M'-LuTaO4 (P2/c), +0.75% biaxial strain in the (010) plane by r²SCAN => a-axis length 5.106 Å, b-axis length 5.380 Å, unit-cell parameter c 5.290 Å, mass density 9.652 g/cm3, average nearest-neighbour interatomic distance 1.977 Å, minimum first-shell distance around O 1.877 Å [experiment: LuTaO4 (M'-type fergusonite, P2/a, P2/c): a = 5.237, b = 5.424, c = 5.058 Å (ceramic, P2/a setting, powder XRD, on the paper's own axes); unstrained LuTaO4 (phase not stated): density = 9.75 g/cm³]
Lu4ScIn5 (P4/mmm) by r²SCAN => a-axis length 3.345 Å, unit-cell parameter c 21.66 Å, mass density 9.040 g/cm3, average nearest-neighbour interatomic distance 3.196 Å
MoPO5 (C2/c), at 4 GPa by r²SCAN => a-axis length 7.416 Å, b-axis length 6.952 Å, unit-cell parameter c 7.268 Å, mass density 4.249 g/cm3, average nearest-neighbour interatomic distance 1.623 Å, minimum first-shell distance around P 1.518 Å [experiment: MoPO5 (P4/n) at ambient pressure: density = 4.19 g/cm³ (single crystal, X-ray density, X-ray diffraction)]
Sn<sub>2</sub>RhNiLa (P4/nmm, tetragonal), -1.5% isotropic strain within the (001) plane by r²SCAN => a-axis length 4.386 Å, unit-cell parameter c 10.71 Å, mass density 8.668 g/cm3, average nearest-neighbour interatomic distance 2.725 Å, minimum first-shell distance around Sn 2.535 Å, first-shell Sn bond distance (max.) 2.626 Å
Hf3NbC2Si2 (P3m1), +1.5% uniaxial strain along [1-100] by r²SCAN => a-axis length 3.278 Å, unit-cell parameter c 13.09 Å, mass density 9.759 g/cm3, average nearest-neighbour interatomic distance 2.374 Å, minimum first-shell distance around Si 2.692 Å, first-shell Si bond distance (max.) 2.787 Å
A15 V3Ir (Pm-3n) by r²SCAN => a-axis length 4.762 Å, mass density 10.61 g/cm3, average nearest-neighbour interatomic distance 2.451 Å, minimum first-shell distance around V 2.381 Å, first-shell V bond distance (max.) 2.916 Å [experiment: a = 4.788 Å (experimental value quoted from ICSD 104591)]
Al<sub>2</sub>Fe<sub>5</sub>Cr (I4/mmm, tetragonal), uniaxially strained by -2.4% along [001] by PBEsol => a-axis length 3.973 Å, unit-cell parameter c 11.05 Å, mass density 7.336 g/cm3, average nearest-neighbour interatomic distance 2.400 Å, minimum first-shell distance around Al 2.454 Å, first-shell Al bond distance (max.) 2.809 Å
Co<sub>3</sub>NiHf<sub>8</sub> (P4/mmm, tetragonal), +2.25% isotropic strain within the (001) plane by r²SCAN => a-axis length 3.239 Å, unit-cell parameter c 20.72 Å, mass density 12.71 g/cm3, average nearest-neighbour interatomic distance 2.774 Å, minimum first-shell distance around Hf 2.766 Å, first-shell Hf bond distance (max.) 3.239 Å
Ni12AlSi3 (P4/mmm), +1.5% uniaxial strain along [001] by r²SCAN => a-axis length 3.461 Å, unit-cell parameter c 14.13 Å, mass density 8.002 g/cm3, average nearest-neighbour interatomic distance 2.440 Å, minimum first-shell distance around Al 2.447 Å, first-shell Al bond distance (max.) 2.520 Å
Pb<sub>2</sub>Sn<sub>2</sub>GeSTe<sub>4</sub> (Imm2, orthorhombic), -0.5% isotropic strain within the (001) plane by r²SCAN => a-axis length 4.409 Å, b-axis length 21.97 Å, unit-cell parameter c 6.477 Å, mass density 6.706 g/cm3, average nearest-neighbour interatomic distance 2.890 Å, minimum first-shell distance around Te 3.004 Å
CoRb<sub>3</sub>H<sub>6</sub> (Fm-3m, cubic), -1.2% isotropic strain within the (111) plane by HSE06 => a-axis length 8.505 Å, mass density 3.471 g/cm3, average nearest-neighbour interatomic distance 1.970 Å, minimum first-shell distance around H 1.563 Å, first-shell H bond distance (max.) 1.563 Å, out-of-plane strain normal to (111) 1.095 %
Ti<sub>3</sub>O (R32, rhombohedral), at 2 GPa by r²SCAN => a-axis length 5.117 Å, unit-cell parameter c 28.51 Å, mass density 4.919 g/cm3, average nearest-neighbour interatomic distance 2.064 Å, minimum first-shell distance around O 2.063 Å, first-shell O bond distance (max.) 2.068 Å